Cs5H4Br [C2/m] by r2SCAN meta-GGA => lattice parameter a 15.45 angstrom, b-axis lattice constant 4.659 angstrom, unit-cell edge length c 11.52 angstrom
purple plague (AuAl2) [Fm-3m], Ag_Au, site fraction 1/8 by r2SCAN meta-GGA => lattice parameter a 6.011 angstrom, avg. dopant–NN distance (8 neighbors) 2.614 angstrom, ΔV/V (per-atom volumes) 0.249 %
Ca3Ni2Ga3 [P2_1/m], Sc_Ca (9-fold site), site fraction 1/12 by r2SCAN meta-GGA => lattice parameter a 4.161 angstrom, b-axis lattice constant 14.70 angstrom, unit-cell edge length c 5.709 angstrom, avg. dopant–NN distance (9 neighbors) 2.986 angstrom, ΔV/V (per-atom volumes) -1.667 %
Y2Pt8P [Cm] by r2SCAN meta-GGA => lattice parameter a 5.372 angstrom, b-axis lattice constant 17.19 angstrom, unit-cell edge length c 4.259 angstrom
Ni8Ge [I4/mmm], Fe substituting for Ni (next to 1 Ge and 11 Ni), 1 in 24 by r2SCAN meta-GGA => lattice parameter a 7.427 angstrom, unit-cell edge length c 3.522 angstrom, avg. dopant–NN distance (12 neighbors) 2.476 angstrom, ΔV/V (per-atom volumes) 0.500 %
NiAs-type ScTe by r2SCAN meta-GGA => lattice parameter a 4.157 angstrom, unit-cell edge length c 6.870 angstrom [expt.: a = 4.12, c = 6.748 Å (NiAs type)]
W3Ga [Pm-3n], Pb_Ga, site fraction 1/8 by r2SCAN meta-GGA => lattice parameter a 4.999 angstrom, avg. dopant–NN distance (12 neighbors) 2.869 angstrom, ΔV/V (per-atom volumes) 1.624 %
Ca5Zn2Al [Fmmm], Sn_Zn, site fraction 1/8 by r2SCAN meta-GGA => lattice parameter a 11.19 angstrom, b-axis lattice constant 11.29 angstrom, unit-cell edge length c 15.24 angstrom, mean distance between the dopant and the closest atom 2.699 angstrom, ΔV/V (per-atom volumes) 0.872 %
W2Mo2S5Te3 [Pm], Sb_Te (site 1 of 3), site fraction 1/6 by r2SCAN+D3(BJ) => lattice parameter a 5.715 angstrom, b-axis lattice constant 3.299 angstrom, unit-cell edge length c 13.02 angstrom, avg. dopant–NN distance (3 neighbors) 2.773 angstrom, ΔV/V (per-atom volumes) -0.306 %
cubic GaN, Cl_N, site fraction 1/16 by r2SCAN meta-GGA => lattice parameter a 4.581 angstrom, avg. dopant–NN distance (4 neighbors) 2.465 angstrom, ΔV/V (per-atom volumes) 5.635 %
Ti2CrAg [P4/mmm], Fe_Cr, with 12.5% iron by r2SCAN meta-GGA => lattice parameter a 3.033 angstrom, unit-cell edge length c 6.693 angstrom, avg. dopant–NN distance (8 neighbors) 2.551 angstrom, ΔV/V (per-atom volumes) -0.279 %
Pd3Cd [P6_3/mmc] by DFT (PBEsol) => lattice parameter a 5.587 angstrom, unit-cell edge length c 4.590 angstrom, density 11.56 g/cm³, average nearest-neighbor distance 2.774 angstrom, mean separation ⟨d⟩ between cadmium and its 12 closest neighbors 2.803 angstrom
C15 ScAl2 [Fd-3m], Ge_Al, site fraction 1/16 by r2SCAN meta-GGA => lattice parameter a 7.544 angstrom, avg. dopant–NN distance (6 neighbors) 2.693 angstrom, ΔV/V (per-atom volumes) -0.451 %
CaCoS2O8 [C2/m] by r2SCAN meta-GGA => lattice parameter a 7.987 angstrom, b-axis lattice constant 5.239 angstrom, unit-cell edge length c 7.073 angstrom
Ca2RhNiGe2 [P-4m2] by r2SCAN meta-GGA => lattice parameter a 4.177 angstrom, unit-cell edge length c 6.771 angstrom
Zr2PtS6 [P-3m1], Bi_Pt, site fraction 1/4 by r2SCAN+D3(BJ) => lattice parameter a 3.646 angstrom, unit-cell edge length c 17.16 angstrom, avg. dopant–NN distance (6 neighbors) 2.690 angstrom, ΔV/V (per-atom volumes) 3.210 %
β-MoGe2, Pt_Ge, site fraction 1/18 by r2SCAN meta-GGA => lattice parameter a 3.313 angstrom, unit-cell edge length c 8.284 angstrom, avg. dopant–NN distance (10 neighbors) 2.718 angstrom, ΔV/V (per-atom volumes) 0.751 %
Au2In [Cmc21], Cd substituting for In, 1 in 12 by r2SCAN meta-GGA => lattice parameter a 4.469 angstrom, b-axis lattice constant 9.241 angstrom, unit-cell edge length c 5.668 angstrom, avg. dopant–NN distance (8 neighbors) 2.883 angstrom, ΔV/V (per-atom volumes) -0.542 %
CdSn2As2 [R-3m] by r2SCAN meta-GGA => lattice parameter a 4.063 angstrom, unit-cell edge length c 25.90 angstrom, density 6.724 g/cm³, average nearest-neighbor distance 2.791 angstrom, separation of the closest pair of atoms 2.760 angstrom
double perovskite Ba2MgTeO6, vanadium replacing tellurium, site fraction 1/4 by r2SCAN meta-GGA => lattice parameter a 8.110 angstrom, avg. dopant–NN distance (6 neighbors) 1.899 angstrom, ΔV/V (per-atom volumes) -1.024 %
Bi3Te2S [P-3m1], Ru_Bi (next to 3 S), site fraction 1/18 by r2SCAN+D3(BJ) => lattice parameter a 4.328 angstrom, unit-cell edge length c 22.92 angstrom, avg. dopant–NN distance (3 neighbors) 2.348 angstrom, ΔV/V (per-atom volumes) -3.465 %
AlB6N7 [C2], In_B (site 3 of 3), site fraction 1/24 by r2SCAN meta-GGA => lattice parameter a 8.388 angstrom, b-axis lattice constant 3.785 angstrom, unit-cell edge length c 6.016 angstrom, avg. dopant–NN distance (4 neighbors) 1.977 angstrom, ΔV/V (per-atom volumes) 4.437 %
IrCo6Pt [P-6m2] by r2SCAN meta-GGA => lattice parameter a 5.168 angstrom, unit-cell edge length c 4.108 angstrom
Pb8S6SeTe [P2/m] by r2SCAN meta-GGA => lattice parameter a 7.431 angstrom, b-axis lattice constant 4.293 angstrom, unit-cell edge length c 14.23 angstrom
L12 YPd3 [Pm-3m] by r2SCAN meta-GGA => lattice parameter a 4.095 angstrom, density 9.870 g/cm³, average nearest-neighbor distance 2.896 angstrom, separation of the closest pair of atoms 2.896 angstrom [expt.: a = 4.068 Å (diffraction)]
Sr2SiCN4 [C2/m], Sb_Si, site fraction 1/4 by r2SCAN meta-GGA => lattice parameter a 11.41 angstrom, b-axis lattice constant 4.026 angstrom, unit-cell edge length c 6.705 angstrom, avg. dopant–NN distance (2 neighbors) 1.899 angstrom, ΔV/V (per-atom volumes) 0.791 %
ZrTiN [Pmmn] by r2SCAN meta-GGA => lattice parameter a 3.188 angstrom, b-axis lattice constant 4.108 angstrom, unit-cell edge length c 6.624 angstrom
Ti3WSi8 [C222], Ge substituting for Si (next to 9 Si, 4 Ti and 1 W), 1 in 16 by r2SCAN meta-GGA => lattice parameter a 8.228 angstrom, b-axis lattice constant 8.529 angstrom, unit-cell edge length c 4.740 angstrom, avg. dopant–NN distance (14 neighbors) 2.825 angstrom, ΔV/V (per-atom volumes) 0.819 %
SrGeOSe2 [P2_12_12_1], Ca_Sr, site fraction 1/8 by HSE06 hybrid DFT => lattice parameter a 4.751 angstrom, b-axis lattice constant 8.351 angstrom, unit-cell edge length c 12.70 angstrom, mean distance between the dopant and the closest atom 2.363 angstrom, ΔV/V (per-atom volumes) -1.027 %
GeO2 [C2/m] by r2SCAN meta-GGA => lattice parameter a 13.67 angstrom, b-axis lattice constant 2.876 angstrom, unit-cell edge length c 4.495 angstrom, density 5.905 g/cm³, average nearest-neighbor distance 1.889 angstrom, conventional unit cell angle β 92.64 ° [expt.: GeO2 (amorphous): density = 3.655 g/cm³ (initial bulk density of shock-wave sample)]
Sr2SnO4 [P4_2/ncm], Zr_Sn, site fraction 1/4 by r2SCAN meta-GGA => lattice parameter a 5.793 angstrom, unit-cell edge length c 12.53 angstrom, avg. dopant–NN distance (6 neighbors) 2.082 angstrom, ΔV/V (per-atom volumes) 0.907 %
UScS3 [Cmcm], Sb substituting for S (site 1 of 2), 16.7% Sb by DFT (PBEsol) => lattice parameter a 3.662 angstrom, b-axis lattice constant 12.26 angstrom, unit-cell edge length c 9.218 angstrom, avg. dopant–NN distance (4 neighbors) 2.988 angstrom, ΔV/V (per-atom volumes) 5.393 %